Simulation summary

Q: What does r2SCAN give for TiMoB4 (Immm)?
A: The total magnetic moment per atom is 0.00 μB per atom.

Task: estimate the ΔSCF r2SCAN with Berry-phase dipoles result for the neutral OV center in 3C-SiC with two Ge cap atoms under (+1.5, +1.5, −1.5)% strain.
Answer: Δμz -0.425 D

Q: What does r2SCAN give for HfP2 (Pnma)?
A: The cell volume per atom is 16.4 Å^3/atom.

Task: estimate the r2SCAN result for Dy5Pd2Sb (I4/mcm) (remark: 4f moments left out).
Answer: total magnetic moment per atom 0.00 μB per atom

Q: What does r2SCAN give for an interstitial H atom (H_i) in DyNiPt3Al5 (Cm) (remark: 4f moments left out)?
A: The H binding energy (one added atom) is -0.16 eV, the effective volume of one added hydrogen atom is 3.7 Å^3 and the change in total magnetic moment of the cell on adding one H atom is 0.00 Bohr magnetons.

Task: estimate the r2SCAN result for PbNbS2 (P63/mmc).
Answer: ΔEf -1.05 eV/atom

Task: estimate the PBE result for NbNi4Ir (F-43m).
Answer: ΔEf -0.27 eV/atom

Task: estimate the vdW-DF-cx result for PbAcI (P-3m1).
Answer: mass per unit volume 7.64 g/cm^3, energy above the convex hull of competing phases 178 meV atom⁻¹ and D(EF) 0.38 per eV per atom

Task: estimate the a hybrid's calculation of manganese's light (HSE06 ΔSCF on r2SCAN+U's structure, scaled to measurement) result for Ca2MgGe2O7 (P-421m).
Answer: emission energy Eem of Mn²⁺ 2.37 eV

Q: What does r2SCAN+rVV10 give for CsSiN2H (Cm)?
A: The ΔEf is -0.82 eV/atom.

Task: estimate the r2SCAN result for Ba3WN4 (Pbca).
Answer: ΔEf -1.14 eV/atom

Q: What does HSE (33% exact exchange) with charged-cell correction give for ZnO grown in a hydrogen ambient (10^−2 bar, 1100 °C, anion share 0.9) with Li at a doping level of 10^17 cm⁻³ (remark: hydrogen from H2 or its compound with the anion, whichever gives it the lower chemical potential)?
A: The acceptor binding energy is 0.499 eV.

Q: What does r2SCAN+rVV10 give for Fe3GeTe2 (P63/mmc)?
A: The cell volume per atom is 19.4 Å^3/atom.

Q: What does r2SCAN give for TiNbPt8 (P-4m2)?
A: The ΔEf is -0.69 eV/atom.

Task: estimate the a hybrid's calculation of manganese's light (HSE06 ΔSCF on r2SCAN+U's structure, scaled to measurement) result for CaMg2F6 (P-31m) (ion: Mn2+, site: Ca).
Answer: emission energy Eem of Mn²⁺ 2.48 eV

Q: What does r2SCAN give for GdCu2Si2 (I4/mmm)?
A: The total magnetic moment per atom is 0.00 μB per atom.